{"compound": "Br1 Ca1 O6 Rh1", "space_group": "#149", "method": "HSE", "unit cell dimension a [Å]": 5.012, "c-axis lattice parameter [Å]": 5.033, "volumetric mass density [g/cm^3]": 4.837, "average nearest-neighbour interatomic distance [Å]": 1.888, "shortest bond length from Ca to its first coordination sphere [Å]": 2.370, "maximum distance from Ca to its first-shell neighbors [Å]": 2.370}
{"compound": "Fe2 Ni1 O6 Ti1", "space_group": "#146", "method": "rigid-ion Morse (force field)", "second-order elastic constant C44 [GPa]": 103.7, "Voigt-Reuss-Hill Poisson ratio ν_VRH": 0.285, "speed of sound (longitudinal, polycrystalline) [km/s]": 8.180, "S-wave velocity of the polycrystalline material [km/s]": 4.483, "elastic Debye temperature θ_D [K]": 693.0}
{"compound": "molybdenum ditelluride", "space_group": "#12", "method": "DFT-LDA", "bulk modulus K [GPa]": 44, "expt.": "MoTe2 (P63/mmc): bulk modulus 39.41 GPa (powder, synchrotron X-ray diffraction in a diamond anvil cell)"}
{"compound": "Pd2AuAgSn4", "space_group": "P-3m1", "system": "+1.5% uniaxial strain along [0001], other dimensions held", "method": "GGA-PBEsol", "DOS within ~0.2 eV of E_F [states/eV per atom]": 0.367, "longitudinal stress in uniaxial tension (+) or compression (−) [GPa]": 2.088}
{"compound": "Au2 Bi1 Pd2 Sn1", "space_group": "#63", "method": "PET-OMat-S (machine-learned potential)", "average volume per atom [Å^3/atom]": 20.6}
{"compound": "Nb", "space_group": "Im-3m", "system": "+1.8% shear strain between [110] and [001]", "method": "GGA-PBEsol", "remark": "doubtful: the k-mesh, or the interpolation on it, may be too coarse", "strain-induced change in total energy [meV/atom]": 0.386, "τ_shear [GPa]": 0.372}
{"compound": "Nb6NiAu", "space_group": "Pm-3", "method": "HSE", "bulk modulus K [GPa]": 195}
{"compound": "La2 Ni1 Pd1 Sb2", "space_group": "#187", "method": "GGA-PBEsol", "second-order elastic constant C33 [GPa]": 96.45, "second-order elastic constant C44 [GPa]": 40.86, "Voigt-Reuss-Hill Poisson ratio ν_VRH": 0.333, "speed of sound (longitudinal, polycrystalline) [km/s]": 4.087, "S-wave velocity of the polycrystalline material [km/s]": 2.045, "elastic Debye temperature θ_D [K]": 237.4}